## BaPd5 (P6/mmm)
MACE-MPA-0 (machine-learned potential) results
cell volume per atom: 20.2 Å³/atom

## TiNb3Ru4 (Cmmm), -1% uniaxial strain along [100]
DFT-PBE results
cell volume per atom: 15.5 Å³/atom

## InGaO3 (R-3), +1% biaxial strain in the (0001) plane
CHGNet 0.3.0 (machine-learned potential) results
cell volume per atom: 11.7 Å³/atom
experimental value: unstrained InGaO3 (P63/mmc): volume 11.42 Å³/atom (diffraction)

## hcp La (P63/mmc), +1.6% biaxial strain in the (0001) plane
revPBE+D3(BJ) results
cell volume per atom: 37.3 Å³/atom
experimental value: unstrained La (Fm-3m): volume 37.30 Å³/atom (diffraction)

## tausonite (strontium titanium trioxide), +1.5% biaxial strain in the (001) plane
PET-OMat-S (machine-learned potential) results
cell volume per atom: 12.5 Å³/atom
experimental value: unstrained SrTiO3 (Pm-3m): volume 11.91 Å³/atom (diffraction)

## ordered LiTa0.5Nb0.5O3 (Pmm2)
DFT-PBE results
cell volume per atom: 12.7 Å³/atom

## HfNiGe (F-43m), +2% biaxial strain in the (001) plane
MACE-MPA-0+D3(BJ) (machine-learned potential) results
cell volume per atom: 16.7 Å³/atom

## CuIr (P-3m1)
MACE-MPA-0 (machine-learned potential) results
cell volume per atom: 13.5 Å³/atom

## BaSrCoNiO5 (Pmmm)
PET-OMat-S (machine-learned potential) results
cell volume per atom: 13.5 Å³/atom

## ordered AlTe0.5Se0.5 (P63mc)
r2SCAN+D4 results
cell volume per atom: 28.3 Å³/atom

## AgInAsI (R3m), -3% biaxial strain in the (11-20) plane
SevenNet-l3i5 (machine-learned potential) results
cell volume per atom: 31.7 Å³/atom

## GaAl2PAs2 (P3m1)
CHGNet 0.3.0+D3(BJ) (machine-learned potential) results
cell volume per atom: 21.6 Å³/atom